compound	space group	case	theory	atomic volume [A^3/atom]	measured
InGa2N3	I-4m2	-	r2SCAN	13	-
Cs$_{4}$Au$_{2}$SbP	Amm2, No. 38	-	PET-OMat-S (machine-learned potential)	41	-
Mg$_{2}$ZnO$_{3}$	P$\bar{6}$m2, No. 187	-1% isotropic strain within the (0001) plane	r2SCAN	11	-
ordered Cd$_{0.2}$Zn$_{0.8}$S	R3m, No. 160	-	HISS	21	-
ordered CdS$_{0.5}$Se$_{0.5}$	I4$_{1}$/amd, No. 141	external pressure of 2 GPa	SevenNet-l3i5 (machine-learned potential)	22	-
CoNiAgIr	Pmm2, No. 25	-	r2SCAN	14	-
tetragonal strontium carbide	-	-	PBEsol	18	volume = 19.09 Å³/atom (diffraction)
NbW$_{4}$RuC$_{6}$	P$\bar{6}$m2, No. 187	-	revTPSS	10	-